## orthorhombic tridymite (SiO2) in #20, (110) facet, 4.4 Å thin film
DFT (PBEsol) results
CBM depth below vacuum: 3.05 eV
experimental value: SiO2 (phase not stated): electron affinity 0.9 eV

## monoclinic Sb2SeTe2 in #6
HSE06@PBE results
remark: doubtful: the gap is so narrow that the bands may be crossed or inverted
computed minimum vertical band gap: 0.071 eV
experimental value: Sb2SeTe2 (alloy, R-3m): band gap 0.38 eV (4.2 K, infrared transmission)

## orthorhombic ZrHfO3S in #25, neutral Zr interstitial, 24-atom supercell, referenced to the pure elements
MACE-MPA-0 (machine-learned potential) results
energy of formation: 0.04 eV

## zinc-blende GaSb in F-43m
SCAN results
volume per atom: 28.6 Å3/atom

## ruthenarsenite (RuAs), (001) facet, 6.3 Å thin film
DFT-LDA results
density of states within about 0.2 eV of the Fermi energy: 0.812 states/eV per atom

## Fe3Pt, (111) film, about 9 Å thick
DFT (PBEsol) results
magnetization M: 2.20 μB/atom

## InGa3TeSe3 in P3m1, Sb substituting for Se (site 3 of 3), 1 in 12
PBE+D3(BJ) results
remark: doubtful: the moment doesn't fit the electron count, so bands are partly filled on this k-mesh
total spin magnetic moment of the cell: 0.552 Bohr magnetons
largest on-site spin moment: 0.038 Bohr magnetons

## triclinic Sn2AuSb2 in #2, neutral Au on the Sb site, calculated in a cell of 30 atoms
DFT (PBEsol) results
maximum change in position of a host atom: 0.291 angstrom